Computed values

| formula | symmetry | system | theory | remark | result | expt. |
|---|---|---|---|---|---|---|
| hexagonal Al2 Ta1 | P6$_2$22 | at 4 GPa | AM05 | - | average DOS within approximately ±0.2 eV of the Fermi level 0.678 states/eV per atom | - |
| Cl1 I1 Tl2 | - | sheet, +6% biaxial strain in its plane | rSCAN | doubtful | ionization potential 5.74 eV | - |
| tetragonal Br2 Cs4 F3 Rb1 | P4/mmm | - | PBE | - | formation enthalpy -2.21 eV atom⁻¹ | - |
| GeHf3O8 | Amm2 | - | PW91 | doubtful: it includes the strain energy of another functional's geometry | E − E(Pmmm ordering) 0.274 meV/atom | - |
| tetragonal Cr2 Ga1 | I4/mmm | - | SevenNet-l3i5 (machine-learned potential) | - | incompressibility 163 GPa | - |
| B1 CsI | - | +3% biaxial strain in the (001) plane, other dimensions held | PBEsol | - | hole effective mass m$_h$* harmonically averaged over directions 1.253 m_e; energy relative to the unstrained structure 7.133 meV/atom; average in-plane stress (σ$_{xx}$ + σ$_{yy}$)/2 (tensile > 0) 0.646 GPa | - |
| monoclinic Cu1 Ni1 Ti2 | P2$_1$/m | - | PET-OMat-S (machine-learned potential) | - | volume per atom 13.9 Å^3/atom | - |
| rhombohedral Sb1 Sc1 Se2 Te1 | R3m | - | r2SCAN+D3(BJ)-ATM | - | computed direct band gap 0.695 eV | - |
| trigonal Al1 Ga1 In1 P3 | P3m1 | -2% biaxial strain in the (0001) plane | GFN1-xTB (tight binding) | - | energy relative to the unstrained structure 8.562 meV/atom; average in-plane stress (σ$_{xx}$ + σ$_{yy}$)/2 (tensile > 0) -3.021 GPa | - |
| tetragonal F13 Na1 Ni4 | I-4 | - | PBE+U | - | a-axis lattice constant 9.200 Å; lattice parameter c 4.823 Å | - |
| tetragonal O6 Pb2 Sn1 Ti1 | P4/mmm | - | PBE | doubtful | conduction-band effective mass 0.72 m_e | - |
| MgTe | Fm-3m | started as rocksalt | PBEsol | - | volume per atom 25.8 Å^3/atom | MgTe (P63mc): volume = 32.42 Å³/atom (diffraction) |
| monoclinic Co1 Fe1 Ni1 | P2/m | - | MACE-MPA-0 (machine-learned potential) | - | volume per atom 11.4 Å^3/atom | - |
| monoclinic O3 Si1 Zn1 | C2/m | -0.75% uniaxial strain along [010] | PET-OMat-S (machine-learned potential) | - | volume per atom 9.8 Å^3/atom | unstrained O3 Si1 Zn1 (C2/c): volume = 11.05 Å³/atom (diffraction) |
| cubic Cd4 O8 Si1 Sn1 | F-43m | - | PBEsol | - | conduction-band effective mass 0.19 m_e | - |
| trigonal Te | P3$_1$21 | - | PBE+D3(BJ) | - | volume per atom 32.0 Å^3/atom | volume = 34.00 Å³/atom (diffraction) |